Calculated properties

DFT-HSE06 predicts that LuVPO (Pmma) (+2% biaxial strain in the (100) plane) has a lattice constant a of 5.575 Å, a lattice constant b of 4.193 Å, a lattice constant c of 6.057 Å, a density of 6.401 g/cm³, a mean distance to the nearest neighbour of 2.267 Å and a shortest distance from Lu to its first shell of neighbours of 2.138 Å.
r2SCAN+D3(BJ) predicts that SrAt2 (P-3m1) has a theoretical band gap of 3.48 eV.
DFT (LDA) predicts that CsMnRuO6 (P-31m) (remark: doubtful) has a net moment of 0.18 μB per atom.
HSE06+D3 gives SbCl5 (P6_3/mmc) (remark: doubtful) a hole mass (harmonic mean over directions) of 4.670 m_e.
DFT-r2SCAN predicts that Nb3Ru (Pm-3n) has an energy of formation of -0.25 eV per atom.
r2SCAN+rVV10 predicts that Si7C5Ge2 (R3m) has a density of states within about 0.4 eV of the Fermi level of 0.170 states/eV per atom.
DFT (LDA) predicts that Ga2Al3NSb4 (R3m) has a density of states within about 0.2 eV of the Fermi level of 0.131 states/eV per atom.
DFT-PBEsol gives Co5Ag3 (P3m1) (no spin) a volume of 12.6 Å³ per atom.
PBEsol+DMFT gives Mn2Fe3Co5 (P4/mmm) a largest lasting moment of a d shell in the paramagnet of 1.503 μB, a largest instantaneous moment of a d shell of 2.243 μB and a mass enhancement of the quasiparticles of 2.385.
DFT-PBEsol gives Ge3Sn2S2Te3 (R3m) (remark: doubtful: the gap is so narrow that the bands may be inverted) a mean electron mass of 0.31 electron masses.
HSE06+D3 gives ZnIn2Se4 (R3m) (+1% biaxial strain in the (0001) plane) a volume of 26.6 Å³ per atom. When unstrained ZnIn2Se4 (I-4) is measured, the volume is 26.60 Å³/atom (diffraction).
MS-B86bl gives TiTa2Cu (P4mm) a theoretical band gap of 0.00 eV.
DFT (LDA) predicts that NaAgMnTe2 (Cm) has a largest spin moment on one atom of 4.383 μB.
r2SCAN+rVV10 predicts that MnPb3O8 (R-3m) has an onset of strong absorption (10 per μm) of 2.078 eV, a reflectance at 589 nm of 27.59 %, a refractive index at 589 nm of 3.127, an extinction coefficient at 589 nm of 0.493, a refractive index at 193 nm of 1.743 and an extinction coefficient at 193 nm of 1.026.
PET-OMat-S (machine-learned potential) gives Zr4VGe3 (I4/mcm) (remark: without LO-TO splitting) a top optical phonon of 275 cm⁻¹.
HISS predicts that Sb2CrO2S3 (I4/mmm) (spins alternating (001) planes) has a theoretical band gap of 0.00 eV.